Simulation summary

DFT-PBEsol run on IrSn2 in Fm-3m finished: atomic volume = 21.3 A^3/atom [measured: volume 21.22 Å³/atom (diffraction)]
DFT-PBEsol run on KGaSnSeS3 in P1 finished: harmonic average of the effective mass of holes over crystal directions = 0.981 m₀, arithmetic mean of the Voigt and Reuss shear moduli = 9.41 GPa, VRH-averaged elastic modulus E = 23.71 GPa, ν_VRH = 0.260, isotropic aggregate V_P = 2.927 km s⁻¹
DFT-PBEsol run on CrMn2Ru in Fm-3m, on the lattice of CrMn2Ni (remark: doubtful) finished: near-Fermi-level density of states (DOS, window half-width ≈ 0.2 eV) = 1.165 states/eV per atom, mean magnitude of the group velocity on the Fermi surface = 2.288 10⁵ m/s, spin polarisation of the electronic states near the Fermi level = 65.46 %, maximum spin magnetic moment on a single atom = 2.176 μ_B
DFT (LDA) run on SnMg7 in No. 225 finished: ΔH_f = -0.06 eV atom⁻¹
EAM (force field) run on ZrMg in No. 129 (remark: doubtful: it relaxed to a cell whose proportions differ from the given one's by over 8%) finished: atomic volume = 22.2 A^3/atom
r2SCAN+SOC run on VTa2CN2 in No. 6 finished: near-Fermi-level density of states (DOS, window half-width ≈ 0.2 eV) = 0.270 states/eV per atom
DFT-HSE06 run on Ga4Au3Ag3Ca2 in No. 44 finished: near-Fermi-level density of states (DOS, window half-width ≈ 0.4 eV) = 0.278 states/eV per atom, highest Γ-point phonon frequency of the simulation cell = 225.6 cm-1, E_mix (ref. CaAg3Ga2 and CaAu3Ga2, both Cmmm) = -23.73 meV/atom
vdW-DF3-opt2 run on CdYCsBr6 in No. 149 (remark: doubtful: it relaxed to a cell whose proportions differ from the given one's by over 8%) finished: min. optical phonon freq. at Γ (imag. as negative) = 16.95 cm-1
DFT-HSE06 run on ordered MgScMo0.5W0.5O4 in No. 12, +0.75% axial strain in the [010] direction (remark: not the ground state) finished: min. optical phonon freq. at Γ (imag. as negative) = -214.1 cm-1
PET-OMat-S+D3(BJ) (machine-learned potential) run on HgS (mercury sulfide) in No. 160 finished: atomic volume = 26.0 A^3/atom [measured: HgS (F-43m): volume 25.05 Å³/atom (diffraction)]
DFT-PBEsol run on ordered In0.5Al2.5N2As in No. 146, under biaxial strain of +2.4% in the (0001) plane finished: min. optical phonon freq. at Γ (imag. as negative) = 84.16 cm-1, direction-averaged optical dielectric constant = 7.322, n_∞ (orientational average) = 2.706
MACE-MPA-0+D3(BJ) (machine-learned potential) run on ordered Hf0.25Zr0.25Ti0.5S2 in No. 156, -3% axial strain in the [11-20] direction (remark: without LO-TO splitting) finished: ω_max(Γ) = 357 cm-1
DFT-r2SCAN run on tetragonal yttrium oxyfluoride, [110]–[001] shear strain: +4.5% (remark: without LO-TO splitting) finished: ω_max(Γ) = 548 cm-1
r2SCAN+SOC run on Cu3Ca in No. 166 finished: atomic volume = 18.0 A^3/atom
PET-OMAD-S (machine-learned potential) run on Ga3AsN2 in No. 36 finished: ΔH_f = -0.35 eV atom⁻¹
SevenNet-0 (machine-learned potential) run on HgAg2SiS3Se in No. 8 finished: ΔH_f = -0.31 eV atom⁻¹